Calculated properties

Calculations on NiTe (space group P63/mmc) with DFT-PBE yield a volume of 19.3 Å³/atom.
With DFT-PBEsol, we obtain for Sn2Ni9Sb (space group I4/mmm) (remark: doubtful: the average over energy may be far from the value at the Fermi level itself, and can even change the other way) a density of states within about 0.4 eV of the Fermi level of 0.874 states/eV per atom.
With PET-OMat-S (machine-learned potential), we obtain for VCdO2Se (space group P4/mmm) a bulk modulus of 99 GPa.
With PET-OMat-S (machine-learned potential), we obtain for Sn6CuCo5 (space group P-3m1) (remark: without LO-TO splitting) a highest zone-center phonon of 210 cm-1.
Calculations on a 2D form of PtTe2 (strained +1% along both in-plane axes) with revPBE yield a lowest optical phonon at the zone centre (negative if imaginary) of 122.0 cm⁻¹.
With PET-OMat-S (machine-learned potential), we obtain for Al2Hf8C3N3 (space group P3m1) a lowest optical phonon at the zone centre (negative if imaginary) of 34.20 cm⁻¹.
Calculations on NbZr3N4 (space group Cmmm) (shear strain of +3.38% between the [001] and [010] directions) with DFT-PBEsol (remark: without LO-TO splitting) yield a highest zone-center phonon of 541 cm-1.
With PET-MAD-S 1.6 (machine-learned potential), we obtain for Chevrel-phase SnMo6S8 (uniaxial strain ε = +1.6% along [0001]) a volume of 19.0 Å³/atom. In the lab, unstrained SnMo6S8 (R-3) shows a volume of 18.54 Å³/atom (diffraction).
With GFN1-xTB (tight binding), we obtain for Ge5Si7 (space group P3m1) a calculated smallest direct gap of 0.819 eV.
Calculations on MgB2HfO6 (space group R-3) with MACE-MPA-0 (machine-learned potential) yield an elastic constant C44 of 59.96 GPa, a Poisson's ratio (Hill average) of 0.255, a longitudinal speed of sound in a polycrystal of 6.684 km/s, a transverse speed of sound in a polycrystal of 3.831 km/s and an elastic Debye temperature of 586.8 K.
With r2SCAN+rVV10, we obtain for HfTe2 (space group P-3m1) (remark: without LO-TO splitting) a highest zone-center phonon of 181 cm-1.
Calculations on a 2D form of Sn2SO (strained +2% along both in-plane axes) with SCAN yield a calculated smallest direct gap of 2.014 eV.
Calculations on NiHfSi2 (space group Pmma) with DFT-PBE yield a lattice constant a of 7.158 Å, a lattice constant b of 3.565 Å, a lattice constant c of 4.779 Å, a density of 7.989 g/cm³, a mean distance to the nearest neighbour of 2.451 Å and a shortest distance from Si to its first shell of neighbours of 2.311 Å.
Calculations on BN (space group P-6m2) with rev-vdW-DF2 yield a lowest optical phonon at the zone centre (negative if imaginary) of 48.82 cm⁻¹.
Calculations on Sc3Si2N3O4 (space group I-4m2) (at 2.5 GPa) with MACE-MPA-0 (machine-learned potential) yield a volume of 9.7 Å³/atom.
Calculations on ordered Ge0.5Si0.5O2 (space group C2) (at 6 GPa) with rigid-ion Morse (force field) yield a volume of 13.7 Å³/atom.